## KGaO$_{2}$ [I$\bar{4}$2d]
HSE results
calculated E$_{g}$^dir: 4.82 eV

## Mg$_{3}$Hf$_{2}$Ta$_{2}$S$_{8}$ [P1]
r²SCAN results
crystallographic density D$_{x}$: 6.64 g/cm^3
cohesive energy per atom: 5.30 eV atom⁻¹

## Cu$_{3}$PaTe$_{4}$ [P$\bar{4}$3m]
r²SCAN results
calculated bandgap: 0.42 eV

## SiP2O7 [P63/mmc]
GGA-PBE results
E$_{form}$: -2.23 eV atom⁻¹

## cubic YbF$_{2}$
r²SCAN results
E$_{form}$: -4.03 eV atom⁻¹
lab value: formation enthalpy = -1184 kJ/mol, or -4.09 eV/atom (298 K)

## NaAlCrF$_{6}$ [Pc]
r²SCAN+U results
remark: the magnetic order is undecided
net magnetic moment μ: 0.44 μ_B/atom

## CaThNi$_{4}$ [F$\bar{4}$3m]
GGA-PBEsol results
mean atomic volume: 15.1 Å³ per atom

## CsCl-type KI
GGA-PBE results
E$_{form}$: -1.43 eV atom⁻¹
lab value: KI (Fm-3m): formation enthalpy = -327.65 kJ/mol, or -1.6979 eV/atom (298 K)

## zircon-type PrCrO$_{4}$
r²SCAN+U results
mean atomic volume: 14.7 Å³ per atom
lab value: volume = 14.45 Å³/atom (diffraction)

## Mg3Co2H12 [P-3], no spin
r²SCAN results
E$_{form}$: -0.22 eV atom⁻¹

## La2LuCoO6 [P21/c]
r²SCAN results
crystallographic density D$_{x}$: 7.96 g/cm^3
decomposition energy ΔE$_{d}$ (compound minus competing phases): 31 meV/atom
cohesive energy per atom: 6.54 eV atom⁻¹

## PdSeS [Cm]
r²SCAN+rVV10 results
net magnetic moment μ: 0.00 μ_B/atom

## Li$_{5}$Co$_{2}$H$_{13}$ [R$\bar{3}$]
GGA-PBE results
mean atomic volume: 7.2 Å³ per atom

## KCuMnTe$_{2}$ [I$\bar{4}$m2]
r²SCAN results
mean atomic volume: 27.7 Å³ per atom

## SrCaSb [I4/mmm]
r²SCAN results
net magnetic moment μ: 0.00 μ_B/atom

## NiCoO$_{3}$ [R$\bar{3}$]
r²SCAN+rVV10 results
crystallographic density D$_{x}$: 6.35 g/cm^3
decomposition energy ΔE$_{d}$ (compound minus competing phases): -3 meV/atom
cohesive energy per atom: 4.95 eV atom⁻¹
total density of states (TDOS) at E$_{F}$: 0.36 per eV per atom

## Na$_{4}$MnOF$_{4}$ [R3m]
r²SCAN results
mean atomic volume: 12.4 Å³ per atom

## CsAgMnO$_{3}$ [Pbcm]
r²SCAN+U results
site magnetic moment (max.): 2.60 μ_B
spontaneous magnetization: 0.00 T
energetic preference for ferromagnetism over the lowest-lying alternative ordering: -58 meV per magnetic atom

## half-Heusler LiMgBi
HSEsol results
mean atomic volume: 25.4 Å³ per atom

## NiCr2O6 [P42/mnm]
r²SCAN results
mean atomic volume: 9.2 Å³ per atom

## Na$_{3}$TaO$_{4}$ [P2/c]
GGA-PBE results
E$_{form}$: -2.28 eV atom⁻¹

## PCl$_{9}$ [Imm2]
PET-MAD, harmonic (on a structure that the potential relaxed and DFT didn't) results
frequency of the softest zone-centre optic mode with a machine-learning interatomic potential (negative when imaginary): 32 cm-1
ML-potential frequency of the top Gamma-point phonon excluding the LO shift: 636 cm-1
phonon ω$_{min}$ over cell-doubling q (ML potential, < 0 if imaginary): 11 cm-1
phonon ω$_{max}$ (MLIP): 641 cm-1

## MgInF$_{3}$ [Pm$\bar{3}$m]
r²SCAN+rVV10 results
E$_{form}$: -2.99 eV atom⁻¹

## NaAuIn$_{2}$ [Cmcm]
r²SCAN results
crystallographic density D$_{x}$: 8.07 g/cm^3
cohesive energy per atom: 2.71 eV atom⁻¹
total density of states (TDOS) at E$_{F}$: 0.31 per eV per atom